Compound & Symmetry & System & Functional & Remark & Result & observed \\
\hline
low clinoenstatite MgSiO3 & - & +2.4% uniaxial strain along [100] & PET-OMat-S (machine-learned potential) & - & E(ε) − E(0) 3.418 meV atom⁻¹; uniaxial normal stress (compression negative) 4.316 GPa & - \\
GeZr2O6 & C222 & - & GGA-PBE & - & effective mass of electrons 0.70 m₀ & - \\
W4S5Se3 & Cm & -1% uniaxial strain along [001] & PBE+D3(BJ) & - & longest W–X distance (X = first-shell neighbor) 2.530 angstrom; mean lateral strain ε_lat 0.168 % & - \\
HfZrCl8 & P2 & +3% biaxial strain in the (001) plane & PBE+D3(BJ) & doubtful & effective mass of electrons 6.36 m₀ & - \\
Mg3SSeTe & P3m1 & - & GGA-PBE & - & formation energy from the elements -1.14 eV/atom & - \\
Mo4AlS8 & F-43m & - & GGA-PBEsol & doubtful: the average over energy may be far from the value at the Fermi level itself, and can even change the other way & electronic DOS in a window of about ±0.4 eV centered on the Fermi energy 0.368 states/eV per atom; spin polarisation near the Fermi level -11.74 % & - \\
orthorhombic BaI2 & Pnma & +3% biaxial strain in the (001) plane & MACE-MPA-0 (machine-learned potential) & - & E(ε) − E(0) 6.319 meV atom⁻¹; ⟨σ_∥⟩ (tension positive) 0.703 GPa & - \\
Sc3Ta3Cd2 & P-4m2 & - & GGA-PBEsol & - & electronic DOS in a window of about ±0.2 eV centered on the Fermi energy 0.770 states/eV per atom & - \\
SrTiO3 & P4mm & - & GGA-PBE & - & energy relative to the Pm-3m phase -1.13 meV atom⁻¹ & - \\
monoclinic MgWO4 & - & +1.6% biaxial strain in the (100) plane & PBE0@PBE & - & theoretical smallest direct gap 5.827 eV & unstrained MgWO4 (wolframite, monoclinic, P2/c): band gap = 4.06 eV \\
SnSi2C3 & P3m1 & - & MACE-MPA-0 (machine-learned potential) & - & cell volume per atom 12.4 A^3/atom & - \\
NbTaAl6 & Cmmm & - & GGA-PBEsol & - & bulk modulus 137 GPa & - \\